First-principles data

According to HSE06@PBE, orthorhombic Sn₂SiGeO₈ (space group Pmmm, orthorhombic) ((001) in-plane biaxial strain of -1%) has a calculated smallest valence-to-conduction band gap at the same k-point of 3.080 eV. According to HSE06@PBE, rock-salt SrTe (space group Fm-3m) (-0.8% biaxial strain in the (001) plane) has a calculated smallest valence-to-conduction band gap at the same k-point of 3.179 eV. Experiment gives unstrained SrTe (Fm-3m) a smallest direct gap of 3.6 eV (optical spectroscopy). At the PBE0@PBE level, trigonal SnCSi₂O₈ (space group P3m1, trigonal) shows a calculated smallest valence-to-conduction band gap at the same k-point of 5.473 eV. At the DFT-PBEsol level, tetragonal WO₃ (space group P4/nmm, tetragonal) shows a calculated smallest valence-to-conduction band gap at the same k-point of 0.542 eV. Measurements on WO3 (P21/c) find a smallest direct gap of 3.5 eV (direct optical gap, photoelectrochemical).